Simulation summary

Experiment gives Lu8CoIn3 (P63mc) a = 10.117, c = 6.798 Å (X-ray powder diffraction). We ran PBE on the Lu-Co-In compound Lu₈CoIn₃ in P6₃mc and found that its lattice parameter a is 10.14 Å and its lattice parameter c is 6.870 Å. We ran MACE-MPA-0 (machine-learned potential) on the Fe-Ru compound Fe₇Ru in Im-3m and found that its VRH shear modulus G is 85.47 GPa, its Young's modulus (Voigt–Reuss–Hill average) is 224.1 GPa, its elastic constant C11 is 265.1 GPa, its elastic constant C12 is 164.2 GPa, its elastic constant C44 is 121.7 GPa and its Poisson's ratio (Hill) is 0.311. We ran LDA on pyrite-type magnesium ditelluride in Pa-3 (-1.5% biaxial strain in the (111) plane) (remark: without LO-TO splitting) and found that its maximum zone-center phonon frequency (no LO-TO splitting) is 251 cm^-1. When C40 tungsten disilicide (-3% biaxial strain in the (0001) plane) is calculated with PBE, the lowest zone-centre optic mode frequency (negative when imaginary) is 152.0 cm^-1. We ran mBJ on ordered Rb₀.₅Li₀.₅TaO₃ in Amm2 (-2% biaxial strain in the (001) plane) and found that its computed Eg (direct) is 4.349 eV. When the Sr-Pd-In compound Sr₂Pd₂In in C2/c (+1.5% biaxial strain in the (100) plane) is calculated with SevenNet-0 (machine-learned potential), the E_strained − E_unstrained is 1.699 meV atom⁻¹ and the direction-averaged in-plane stress σip (positive for tension) is 0.691 GPa. We ran PBE+D3(BJ) on AlB₃P₄ in Imm2 and found that its electronic density of states near the Fermi level (within about 0.2 eV) is 0.053 states/eV per atom. When Li₃AuCl₄ (lithium gold chloride) in I4/mmm is calculated with r2SCAN, the electronic density of states near the Fermi level (within about 0.2 eV) is 0.076 states/eV per atom. When Sn2Si2CGe3 in R3m (at 2 GPa) is calculated with r2SCAN, the lattice parameter a is 3.908 Å, the lattice parameter c is 38.97 Å, the calculated density is 5.060 g/cm^3, the average nearest-neighbor distance is 2.353 Å, the shortest center-to-vertex distance in the Sn coordination polyhedron is 2.190 Å and the longest Sn–X distance (X = first-shell neighbor) is 2.569 Å. When CdZn3S3Se in Cm (+0.8% biaxial strain in the (001) plane) is calculated with LDA, the hole effective mass (harmonic mean over directions) is 0.308 m₀, the E_strained − E_unstrained is 0.807 meV atom⁻¹ and the direction-averaged in-plane stress σip (positive for tension) is 0.774 GPa. When ordered In₀.₅Ga₀.₅AlSe₃ in Pm is calculated with GLLB-SC, the hole effective mass (harmonic mean over directions) is 0.797 m₀. When AlGaS₃ (aluminum gallium sulfide) in R32 is calculated with SCAN (remark: doubtful: it includes the strain energy of another functional's geometry), the E_f is -0.95 eV/atom. We ran PBE+D3 on bayerite H3AlO3 in P21/c (-3% biaxial strain in the (100) plane, other dimensions held) and found that its average electron effective mass is 0.43 m₀. We ran PET-OMat-S (machine-learned potential) on ordered Mg₀.₂Hg₀.₈Se in I-4m2 and found that its compression modulus is 42 GPa. When Ba₂SrTi₃O₉ (barium strontium titanium oxide) in Cmmm (-1.2% uniaxial strain along [100]) is calculated with r2SCAN, the volume is 12.4 A^3/atom. When WHfS₃Te in P3m1 (at 2 GPa) is calculated with r2SCAN+D3(BJ), the lattice parameter a is 3.456 Å, the lattice parameter c is 12.09 Å, the calculated density is 7.788 g/cm^3, the average nearest-neighbor distance is 2.517 Å, the shortest center-to-vertex distance in the Te coordination polyhedron is 2.849 Å and the longest Te–X distance (X = first-shell neighbor) is 2.849 Å. We ran PBEsol on ordered In₀.₅Al₀.₅N in P3m1 and found that its volume is 12.9 A^3/atom. When Ge2STe in Pm (-1.6% biaxial strain in the (001) plane) is calculated with PBE, the volume is 25.1 A^3/atom. We ran HSE06@PBE on LuH₃O₃ in P6₃ and found that its computed Eg (direct) is 5.799 eV. When ordered SnSe₁.₂₅S₀.₇₅ in Cm (+4.5% uniaxial strain along [001]) is calculated with PBE+D3(BJ), the longest S–X distance (X = first-shell neighbor) is 2.619 Å and the mean ε_trans is -0.373 %. When CdAlS₂Cl in P2/m is calculated with LDA, the volume is 21.6 A^3/atom. When hexagonal potassium antimonide (+1% biaxial strain in the (0001) plane) is calculated with SevenNet-l3i5 (machine-learned potential) (remark: without LO-TO splitting), the maximum zone-center phonon frequency (no LO-TO splitting) is 120 cm^-1. We ran r2SCAN on MnS in P63/mmc (+3.38% shear strain between [1-100] and [0001]) (remark: doubtful: it includes the strain energy of another functional's geometry) and found that its E_strained − E_unstrained is 2.969 meV atom⁻¹. We ran PBEsol on MgCu₃O₄ (magnesium copper oxide) in Pm and found that its electronic density of states near the Fermi level (within about 0.2 eV) is 0.854 states/eV per atom. When CSi₂O₆ in C222 is calculated with LDA, the computed Eg (direct) is 5.823 eV. When ordered Pt₂Ge₀.₅Si₀.₅ in P-6m2 is calculated with r2SCAN, the electronic density of states near the Fermi level (within about 0.2 eV) is 0.428 states/eV per atom. When ZrPtS₂Se₂ in Pm is calculated with r2SCAN0, the computed Eg (direct) is 2.205 eV. We ran GFN1-xTB (tight binding) on ordered AlP₀.₅As₀.₅ in P-4m2 and found that its lowest zone-centre optic mode frequency (negative when imaginary) is 85.89 cm^-1. We ran PBE on Sc₅InN₆ (scandium indium nitride) in P2/m (+2% uniaxial strain along [010], other dimensions held) and found that its average nearest-neighbor distance is 2.253 Å, its shortest center-to-vertex distance in the N coordination polyhedron is 2.214 Å and its longest N–X distance (X = first-shell neighbor) is 2.345 Å. When the La-Sc-Ti compound La₂ScTi in Pmm2 is calculated with PET-OMat-S (machine-learned potential), the E_f is 0.31 eV/atom. When Mn₃IrN (manganese iridium nitride) in Pm-3m is calculated with revPBE (remark: doubtful), the electronic density of states near the Fermi level (within about 0.2 eV) is 1.266 states/eV per atom. As measured, In0.8Al0.2P (P63mc) has a band gap of 1.8 eV (nanostructure, 300 K, broad cathodoluminescence peak assigned to the shell). When ordered In₀.₈Al₀.₂P in Imm2 (at 8 GPa) is calculated with HSE06@PBE, the computed Eg is 2.13 eV.